optPBE-vdW predicts that Sn3Ge2SiN8 in R3m has a theoretical band gap E<sub>g</sub> of 0.5 eV.

Experiment gives unstrained RuO2 (P42/mnm) a band gap of 0 eV (a metal, no gap). r2SCAN+D3(BJ)-ATM gives RuO2 in P42/mnm (+3.38% shear strain between [100] and [001]) a theoretical band gap E<sub>g</sub> of 0.0 eV.